{"formula": "Cs₂Rb₂AuBr₃", "sg": "Cmmm, #65", "xc": "GW (G₀W₀@r²SCAN)", "calculated energy gap [eV]": 5.66}
{"formula": "BaInSb", "sg": "P3m1, #156", "xc": "r²SCAN", "remark": "doubtful", "effective mass of electrons [m_0]": 0.32}
{"formula": "hexagonal-diamond Ge", "sg": "P63/mmc", "lab value": "Ge (Fd-3m): volume = 22.63 Å³/atom (298 K, diffraction)", "xc": "rSCAN", "atomic volume [Å3/atom]": 22.9}
{"formula": "BiAlO₃", "sg": "R3̄, #148", "xc": "HSE06+D3(BJ)", "remark": "without LO-TO splitting", "top zone-centre optical mode [1/cm]": 767}
{"formula": "CaCoCu2O4", "sg": "P4/mmm", "xc": "r²SCAN", "net spin moment [Bohr magnetons per atom]": 0.33}
{"formula": "SrIr₂As₂", "sg": "I4/mmm, #139", "xc": "GGA-PBEsol", "remark": "without LO-TO splitting", "top zone-centre optical mode [1/cm]": 265}
{"formula": "CsRbNiO₂", "sg": "Cmcm, #63", "xc": "r²SCAN", "remark": "doubtful", "hole effective mass (harmonic mean over directions) [m_0]": 1.934}
{"formula": "Cs5H3F2", "sg": "C2/m", "case": "-1.2% biaxial strain in the (001) plane", "xc": "GGA-PBEsol", "frequency of the lowest Γ-point optical mode (negative values denote imaginary frequencies) [1/cm]": 36.74, "average ε∞": 2.951, "long-wavelength index of refraction (isotropic average)": 1.718}
{"formula": "NiTe", "sg": "R-3m", "case": "+1% uniaxial strain along [1-100]", "xc": "r²SCAN+D3(BJ)", "DOS near EF (about ±0.2 eV) [states/eV per atom]": 0.660, "mean Fermi velocity ⟨vF⟩ [10⁵ m/s]": 5.162, "strain energy per atom [meV per atom]": 0.495, "uniaxial stress σ (positive in tension) [GPa]": 0.734}
{"formula": "PbSn3Se4", "sg": "Cmmm", "xc": "GGA-PBEsol", "atomic volume [Å3/atom]": 26.7}
{"formula": "Nb2WAl", "sg": "Fm-3m", "xc": "GGA-PBEsol", "atomic volume [Å3/atom]": 16.5}
{"formula": "AgGa₂BiSe₂", "sg": "I4̄m2, #119", "xc": "HSE", "calculated energy gap [eV]": 0.00}
{"formula": "InGaAlAs₃", "sg": "C222₁, #20", "xc": "GGA-PBEsol", "frequency of the lowest Γ-point optical mode (negative values denote imaginary frequencies) [1/cm]": 54.44}
{"formula": "CuCl₃", "sg": "C2/m, #12", "case": "uniaxially strained by -3.6% along [001], zero transverse strain", "xc": "r²SCAN+D3(BJ)", "maximum zone-centre vibrational frequency of the computational cell [1/cm]": 302.7, "largest on-site spin moment [Bohr magnetons]": 0.778, "strain energy per atom [meV per atom]": 2.768, "uniaxial stress σ (positive in tension) [GPa]": -1.239}
{"formula": "Mg₂NiCu", "sg": "P4/mmm, #123", "xc": "r²SCAN+rVV10", "DOS near EF (about ±0.2 eV) [states/eV per atom]": 0.440, "mean Fermi velocity ⟨vF⟩ [10⁵ m/s]": 6.409}
{"formula": "ZrPtSSe₃", "sg": "P3m1, #156", "case": "+0.75% (0001) biaxial strain", "xc": "LDA", "remark": "doubtful: the gap is so narrow that the bands may be crossed or inverted", "calculated energy gap [eV]": 0.04}
{"formula": "PbSc₂GeO₆", "sg": "R3, #146", "case": "keeping the PbSc₂SnO₆ lattice", "xc": "HSE", "calculated energy gap [eV]": 3.45}
{"formula": "TiAs", "sg": "P63/mmc", "xc": "MS0", "atomic volume [Å3/atom]": 17.1}
{"formula": "In₅Ga₂As₃Bi₄", "sg": "R3m, #160", "xc": "PET-MAD-S 1.6 (machine-learned potential)", "bulk elastic modulus [GPa]": 43}
{"formula": "Sc3Te2Se", "sg": "P-3m1", "xc": "GGA-PBEsol", "DOS near EF (about ±0.2 eV) [states/eV per atom]": 0.757, "VRH shear modulus G [GPa]": 35.46, "Young's modulus (Voigt–Reuss–Hill average) [GPa]": 91.94, "elastic stiffness coefficient c11 [GPa]": 120.8, "elastic stiffness coefficient c12 [GPa]": 39.84, "elastic stiffness coefficient c13 [GPa]": 63.40}
{"formula": "CsPb2F5", "sg": "I4/mmm", "xc": "PET-MAD-S 1.6+D3(BJ) (machine-learned potential)", "atomic volume [Å3/atom]": 19.1}
{"formula": "HfSn2S5Se", "sg": "Cm", "xc": "evGW0@PBEsol", "calculated energy gap [eV]": 1.43}
{"formula": "rhombohedral BaTiO₃", "sg": "R3m, #160", "case": "external pressure of 4 GPa", "lab value": "BaTiO3 (perovskite, P4mm) at ambient pressure: band gap = 3.3 eV (approximate)", "xc": "HSE", "calculated energy gap [eV]": 3.58}
{"formula": "NS₂O", "sg": "P1̄, #2", "xc": "HSE06+D3(BJ)", "frequency of the lowest Γ-point optical mode (negative values denote imaginary frequencies) [1/cm]": 39.94}